Simulation summary

With mBEEF, we obtain for Hf2Co2SiGe3 [Amm2] a density of states within about 0.2 eV of the Fermi level of 0.418 states/eV per atom.
Calculations on CO2-V with GGA-PBEsol yield a shear modulus (Hill average) of 127.7 GPa, a Young's modulus (Hill average) of 297.7 GPa, an elastic constant C11 of 312.9 GPa, an elastic constant C12 of -21.23 GPa and an elastic constant C13 of 122.8 GPa. Experimentally, CO2 (solid, Pa-3) has a Young's modulus of 13.12 GPa (80 K).
With PET-OMat-S (machine-learned potential), we obtain for filled beta-cristobalite-type CsTaN2 [Fd-3m] a shear modulus (Hill average) of 29.92 GPa, a Young's modulus (Hill average) of 81.77 GPa, an elastic constant C11 of 127.8 GPa, an elastic constant C12 of 89.25 GPa, an elastic constant C44 of 40.16 GPa and a Poisson's ratio (Hill average) of 0.366.
Calculations on SmScSi [No. 139] (+1.2% biaxial strain parallel to (100)) with SevenNet-l3i5 (machine-learned potential) yield an energy relative to the unstrained cell of 1.939 meV/atom and a mean in-plane stress, positive in tension of 1.072 GPa.
Calculations on AgNa2Cl3 [No. 164] with r²SCAN yield a lowest optical phonon at the zone centre (negative if imaginary) of 64.87 cm⁻¹.
With optB86b-vdW, we obtain for Mo4NiGaS8 [No. 216] (remark: doubtful: it includes the strain energy of another functional's geometry) a formation energy of -0.87 eV/atom.
With GGA-PBEsol, we obtain for Zn3SnHg2S6 [No. 1] (-1.2% uniaxial deformation along [100]) a calculated smallest direct gap of 1.157 eV.
Calculations on Zn2PbTe4 [No. 121] with PET-OMAD-S (machine-learned potential) yield a lowest optical phonon at the zone centre (negative if imaginary) of 54.13 cm⁻¹.
Calculations on NaAlSe2 [No. 122] (ε = +1.6% along [110], all other strain components zero) with GGA-PBEsol yield a mean electron effective mass of 0.22 m_e.
With optB88-vdW, we obtain for In2B2NAs3 [No. 38] a calculated band gap of 0.00 eV.
With LC-ωPBE, we obtain for tetragonal YNbO4 [No. 88] (+2% biaxial strain parallel to (001)) a calculated band gap of 11.01 eV. As measured, unstrained YNbO4 (C2/c) has an optical gap of 4.3 eV (luminescence excitation spectrum).
With HSE, we obtain for Pb4S3Te [C2/m] (+0.75% uniaxial strain along [100]) a lattice constant a of 14.45 Å, a lattice constant b of 4.298 Å, a lattice constant c of 7.444 Å, a density of 7.676 g/cm³, a mean distance to the nearest neighbour of 3.013 Å and a shortest distance from Te to its first shell of neighbours of 3.154 Å.
Calculations on C6H16I2N2Pd [No. 15] (at a pressure of 2 GPa) with r2SCAN+rVV10 yield a lattice constant a of 7.618 Å, a lattice constant b of 14.33 Å, a lattice constant c of 9.932 Å, a density of 3.057 g/cm³, a mean distance to the nearest neighbour of 1.268 Å and a shortest distance from Pd to its first shell of neighbours of 2.117 Å. In experiments on C6H16I2N2Pd (C2/c), a = 7.927, b = 14.691, c = 10.531 Å (single crystal, 100 K, single-crystal X-ray diffraction, on the paper's own axes).
Calculations on GdMnRuGe2 [No. 119] ((001) plane strained biaxially by +3%, remaining dimensions unchanged) with r²SCAN yield a net magnetic moment of 0.86 μB/atom.
Calculations on Ta2CN [No. 156] with GGA-PBEsol yield a formation energy of -0.38 eV/atom.
Calculations on U3Si2C2 [I4/mmm] with mBEEF (remark: doubtful) yield a volume of 15.4 Å³/atom.
With r²SCAN, we obtain for LuIrAl [No. 189] a formation energy of -1.02 eV/atom.
With GGA-PBEsol, we obtain for KBi2NbSe6 [No. 12] a formation energy of -0.52 eV/atom.
Calculations on GeN [Pnnm] with evGW0@r2SCAN (remark: doubtful: the result may owe much to the strain of another method's geometry) yield a calculated smallest direct gap of 2.535 eV.
With GGA-PBEsol, we obtain for Ni2CuSe6 [No. 12] (-1% uniaxial deformation along [010]) a volume of 17.4 Å³/atom.
With HSE, we obtain for Ti2SSe3 [No. 10] (remark: doubtful: it includes the strain energy of another functional's geometry) a formation energy of -1.19 eV/atom.
Calculations on W2FePt9 [P4/mmm] with PET-OMat-S (machine-learned potential) yield a bulk modulus of 239 GPa.
With GGA-PBEsol, we obtain for Ni2AuAgPb4 [No. 10] a volume of 21.2 Å³/atom.
Calculations on Au4Cu3Li [No. 139] with HSE (remark: without LO-TO splitting) yield a highest zone-center phonon frequency of 375 cm-1.